Sb2Te3, isolated sheet by PBE+D3 (remark: doubtful: the k-points may have missed a band edge, or a crossing of bands) -> computed smallest direct gap 0.931 eV
L10 ZnPt, at 3 GPa by PBE -> volume 14 Å³/atom; vs lab value: ZnPt (P4/mmm) at ambient pressure: volume = 14.40 Å³/atom (diffraction)
Mn-Ru compound MnRu3 (space group P4/mmm, #123) by r2SCAN (remark: doubtful) -> net moment 0.0 μB/atom
AlSb (aluminum antimonide) (space group Cmcm, #63), +3% uniaxial strain along [010] by PET-OMat-S (machine-learned potential) -> lowest optical phonon at the zone centre (negative if imaginary) 52.96 cm⁻¹
Ca3P4 (calcium phosphide) (space group Fdd2, #43) by PBE+D3(BJ) (remark: doubtful) -> mean electron mass 0.46 m_e
Rh-Cu-Al compound RhCuAl2 (space group P4/mmm, #123), -2% biaxial strain in the (001) plane by PBE -> density of states within about 0.2 eV of the Fermi level 0.291 states/eV per atom, mean Fermi velocity 7.313 10⁵ m/s, energy relative to the unstrained cell 5.726 meV/atom, mean in-plane stress, positive in tension -3.508 GPa
ordered Ga0.5In0.5N (space group P4/mmm, #123), on the lattice of ScInN2 by WC -> computed band gap 0.0 eV; vs lab value: Ga0.5In0.5N (alloy, wurtzite, P63mc): band gap = 1.75 eV (film, 295 K, optical absorption)
Ru-Co-Al compound RuCoAl2 (space group P2_1, #4), +3% biaxial strain in the (100) plane by LDA -> volume 13 Å³/atom
GeF2 (space group P212121) by PBEsol (remark: doubtful) -> volume 16 Å³/atom; vs lab value: volume = 16.73 Å³/atom (diffraction)
ordered Ta0.5Nb0.5C (space group C2/m, #12), C2/m order by PET-MAD-S 1.6 (machine-learned potential) -> volume 11 Å³/atom
Ta-Nb compound Ta5Nb (space group P2/m, #10), -2.4% uniaxial strain along [001] by revPBE -> density of states at the Fermi level 1.287 states/eV per atom
V4BiO10 (vanadium bismuth oxide) (space group C2/m, #12) by PBE+U -> net moment 0.2 μB/atom
LaScAl2O6 (space group I-42m) by PBEsol -> lattice constant a 5.211 Å, lattice constant c 7.444 Å, density 5.485 g/cm³, mean distance to the nearest neighbour 1.971 Å
ordered Ge0.5Si2.5N4 (space group Pm, #6), +3% biaxial strain in the (001) plane by PBEsol -> volume 11 Å³/atom
Rb2PbCuBr6 (rubidium lead copper bromide) (space group P4/mmm, #123), at 1.5 GPa by PBE -> density of states within about 0.2 eV of the Fermi level 0.286 states/eV per atom
orthorhombic Cu2GeSe3 by PBEsol -> density of states within about 0.4 eV of the Fermi level 0.191 states/eV per atom, energy relative to the Cc order -1.394 meV/atom
Ag-In compound AgIn (space group C2/m, #12), -3.6% biaxial strain in the (001) plane by PBEsol (remark: without LO-TO splitting) -> top optical phonon 163 cm-1
ordered Ga0.8Al0.2N (space group I-4m2, #119) by MACE-MPA-0+D3(BJ) (machine-learned potential) -> energy of formation -0.8 eV/atom
WSSe (space group P-3m1, #164), -1% biaxial strain in the (0001) plane by PBE+D3(BJ) (remark: doubtful: the gap is so narrow that the bands may be inverted) -> hole mass (harmonic mean over directions) 1.052 m_e
ordered PbS0.5Se0.5 (space group P4/mmm, #123), +3% uniaxial strain along [001] by MACE-MPA-0 (machine-learned potential) -> energy relative to the unstrained cell 7.142 meV/atom, uniaxial stress, positive in tension 2.490 GPa
BiVS4 (bismuth vanadium sulfide) (space group P2/m, #10), +1.5% uniaxial strain along [010] by PBE+D3(BJ) (remark: doubtful: the average over energy may be far from the value at the Fermi level itself, and can even change the other way) -> density of states within about 0.2 eV of the Fermi level 0.360 states/eV per atom
ordered Hf0.4Ti0.6N (space group C2/m, #12), +2.25% uniaxial strain along [001], other dimensions held by r2SCAN -> density of states within about 0.2 eV of the Fermi level 0.387 states/eV per atom, energy relative to the unstrained cell 7.176 meV/atom, uniaxial stress, positive in tension 10.00 GPa
Sn8Pb2Se5Te5 (space group Cm, #8) by SCAN (remark: doubtful: it includes the strain energy of another functional's geometry) -> energy of formation -0.3 eV/atom
scheelite-type HfGeO4, +0.75% uniaxial strain along [110] by HSE06@PBE -> computed band gap 5.9 eV
β-Zr by optB88-vdW -> density of states within about 0.2 eV of the Fermi level 1.585 states/eV per atom, mean Fermi velocity 4.111 10⁵ m/s
HfZrGe2O8 (space group P2), +3.38% shear strain between [010] and [001] by PBEsol -> mean electron mass 0.47 m_e
ZrHfSe2Te2, isolated sheet by r2SCAN -> density of states within about 0.2 eV of the Fermi level 0.113 states/eV per atom
CrPbO4 (chromium lead oxide) (space group Cmmm, #65), -0.5% biaxial strain in the (001) plane by PBEsol -> net moment 0.3 μB/atom
Na-Pt-Al compound NaPt3Al (space group P6/mmm, #191), +2% uniaxial strain along [0001], other dimensions held by PBE (remark: doubtful) -> density of states within about 0.2 eV of the Fermi level 0.337 states/eV per atom
YScGaN3 (yttrium scandium gallium nitride) (space group P3m1, #156), on the lattice of YScInN3 by LDA -> computed smallest direct gap 1.813 eV
VTaCN (space group P-6, #174) by vdW-DF2 -> density of states within about 0.4 eV of the Fermi level 0.424 states/eV per atom
β-tin Ge (space group I4_1/amd, #141) by r2SCAN (remark: doubtful: it includes the strain energy of another functional's geometry) -> energy relative to the lonsdaleite structure 334.3 meV/atom